Computed values

formula, symmetry, functional, remark, result, experiment
rhombohedral NbScC2, R-3m, "phonons alone in PBEsol, at 300 K", -, mean free path of electrons at 300 K 14.6 nm, -
orthorhombic AgTlSe, Pnma, r2SCAN, -, "electronic permittivity 13.12; lowest optical vibration at Γ 22 cm⁻¹; highest vibration at Γ, with the longitudinal shift 155 cm⁻¹", -
orthorhombic Al2Ca, Imma, r2SCAN, -, energy of formation -0.33 eV per atom, Al2Ca (Fd-3m): formation enthalpy = -100 kJ/mol
CsSi2P3, P-4m2, r2SCAN, -, volume 23.2 Å³ per atom, -
monoclinic Zn2NCl, P21, r2SCAN, -, volume 16.9 Å³ per atom, -
orthorhombic MgP2H4, Pna21, PBEsol, -, calculated band gap 3.23 eV, -
tetragonal CdGeN2, P41212, r2SCAN, without LO-TO splitting, top optical phonon 836 cm⁻¹, -
body-centered cubic Nb, -, r2SCAN, -, volume 18.0 Å³ per atom, volume = 18.56 Å³/atom (diffraction)